Simulation summary

Task: estimate the SevenNet-0 (machine-learned potential) result for HfTa in Pm-3m.
Answer: energy of mixing from Ta and Hf in the Im-3m structure 110.0 meV/atom

Task: estimate the PBEsol result for Hf2Mo3Si4 in P21/c.
Answer: energy of formation -0.72 eV per atom

Task: estimate the HSE06 result for SbPS4 in C2221.
Answer: calculated smallest direct gap 2.877 eV

Task: estimate the PBEsol result for an indium-on-germanium substitution (In_Ge) in kesterite Cu2ZnGeS4 in No. 82 (1 in 4).
Answer: substitution energy -0.05 eV

Task: estimate the PBEsol result for CaNiAsN in No. 129.
Answer: energy of formation -0.72 eV per atom

Q: What does r²SCAN give for LaYbSe3 in No. 63?
A: The density is 6.792 g/cm³ and the lattice constant c is 10.00 Å.
When it is measured, a = 4.062, b = 13.094, c = 9.932 Å (diffraction, on the paper's own axes).

Task: estimate the r2SCAN+D3(BJ) result for a freestanding sheet of LaFAt2 in No. 160 (1 layer).
Answer: energy of formation -2.68 eV per atom

Q: What does r²SCAN give for VPd2Zn in No. 123?
A: The energy of formation is -0.38 eV per atom.